trigonal CsTi$_6$O$_6$N$_3$ (P-31m) | r2SCAN | bulk modulus B 87 GPa
LaNiC2 (Amm2) | r2SCAN | ΔE$_f$ -0.3 eV per atom
WO3 (I-42d), (001) surface | r2SCAN | surface energy per unit area 0.7 J/m²
rhombohedral SrCaS$_2$ (R-3m) | HSE06 | calculated lowest direct bandgap 4.09 eV | calculated SOC-corrected band gap 3.35 eV
orthorhombic GaOF (Pnma) | r2SCAN | splitting between the lowest and next conduction bands at the conduction band minimum 2.01 eV | smallest energy separation to the next band among states near the valence band maximum 0.00 eV | minimum eigenvalue of the hole effective-mass tensor 0.93 m_0 | maximum eigenvalue of the hole effective-mass tensor 13.73 m_0 | magnitude of the exchange splitting of the valence band edge 0.00 eV | VB1–VB2 splitting at the VBM 0.08 eV
monoclinic Sc$_5$Re$_2$O$_{12}$ (C2/m) | PBE0 | ΔE$_f$ -2.9 eV per atom
monoclinic LiCaLaWO$_6$ (Pc) | r²SCAN, from the elastic constants | polycrystalline P-wave velocity V$_P$ 5.19 km s⁻¹ | v$_t$ (polycrystal) 2.88 km s⁻¹ | Debye temperature θ$_D$ calculated from elastic constants 411 K
triclinic Ag$_8$MnGa$_7$O$_8$S$_8$ (P1) | HSE06 | calculated band-gap energy 0.8 eV
rhombohedral Ni$_3$MnO$_6$ (R3) | r²SCAN+U | net spin moment 0.1 Bohr magnetons per atom
Zn2Ta2O7 (C2/c) | r²SCANh | volume 13 Å³/atom
monoclinic NaBa$_6$GdZr$_2$Ti$_6$O$_{24}$ (Cm) | r2SCAN | G 68 GPa | E-modulus 173 GPa
Bi2ThO4I2 (I4/mmm) | r²SCAN+rVV10 | volume 21 Å³/atom
hexagonal Ca$_2$HfO$_3$ (P6$_3$/mmc) | r2SCAN | ΔE$_f$ -3.0 eV per atom
orthorhombic BeAl$_4$As$_4$Te (Imm2) | r2SCAN | calculated band-gap energy 1.8 eV
tetragonal SnSe$_2$ (I-42d) | r²SCAN+rVV10 | volume 31 Å³/atom; vs measured: SnSe2 (P-3m1): volume 25.64 Å³/atom (diffraction)
monoclinic Ag$_2$ZrO$_3$ (C2/m) | HSE06 | calculated lowest direct bandgap 2.88 eV | calculated SOC-corrected band gap 2.80 eV | D$_{calc}$ 6.42 g cm⁻³ | formation energy with respect to competing phases 37 meV/atom
orthorhombic CsCu$_6$O$_8$ (Pmmm) | r2SCAN | D$_{calc}$ 4.84 g cm⁻³ | formation energy with respect to competing phases 14 meV/atom | E$_{coh}$ 3.93 eV per atom | electronic density of states at the Fermi level N(E$_F$) 0.23 per eV per atom
triclinic NaAg$_3$Ge$_2$O$_6$ (P1) | r2SCAN | G 19 GPa | E-modulus 52 GPa
hexagonal Er$_6$Pd$_2$Si (P-62m), (0001) surface plane | r²SCAN+rVV10 | surface energy per unit area 1.2 J/m²
(H3O)3Cd3(HCl)3I6ClF2 (Cm) | r²SCAN+rVV10 | net spin moment 0.0 Bohr magnetons per atom
trigonal Ca$_2$Mg$_3$AgAs$_4$ (P-3m1) | r2SCAN | D$_{calc}$ 4.04 g cm⁻³ | formation energy with respect to competing phases 62 meV/atom | E$_{coh}$ 3.29 eV per atom | electronic density of states at the Fermi level N(E$_F$) 0.36 per eV per atom
Mg4Hf7N12 (C2) | HSE06 | ΔE$_f$ -1.6 eV per atom
chalcostibite CuSbS$_2$ | r²SCAN+D4 | volume 21 Å³/atom; vs measured: volume 20.70 Å³/atom (diffraction)
tetragonal V$_6$TcRu (I4/mmm), (114) surface plane | r2SCAN | WF 4.7 eV
monoclinic AgAlF$_8$ (C2/m), spin-unpolarized | r²SCAN+rVV10 | D$_{calc}$ 3.67 g cm⁻³ | E$_{coh}$ 3.39 eV per atom
cubic Na$_3$BiO$_3$ (I-43m) | r2SCAN | volume 16 Å³/atom
cubic PaCo$_2$Ga (Fm-3m) | r2SCAN | volume 16 Å³/atom
monoclinic Ga$_7$As$_3$O$_{18}$ (P2/m) | r²SCAN+rVV10 | bulk modulus B 183 GPa
orthorhombic MnAl (Pmma), (001) surface plane | r2SCAN | surface energy per unit area 1.6 J/m²
HfTi2C2 (R-3m), (01-15) surface | r2SCAN | WF 3.7 eV
monoclinic Na$_2$BiNbO$_6$ (P2$_1$/c) | r2SCAN | D$_{calc}$ 6.03 g cm⁻³ | formation energy with respect to competing phases 32 meV/atom
tetragonal CdZnTe$_2$ (I-42d) | G0W0 from r²SCAN (with r²SCAN's spin-orbit coupling added) | calculated minimum direct band gap (G0W0+SOC) 1.83 eV | calculated energy of the minimum direct gap above E$_g$ in G₀W₀ with SO coupling 0.00 eV